How well do first-principles methods describe Na2TeO4 (P21/c)?

Volume. In the lab it is 13.20 Å³/atom (diffraction). Calculations give 13.16 Å³/atom with r2SCAN and 12.96 Å³/atom with r²SCAN+rVV10.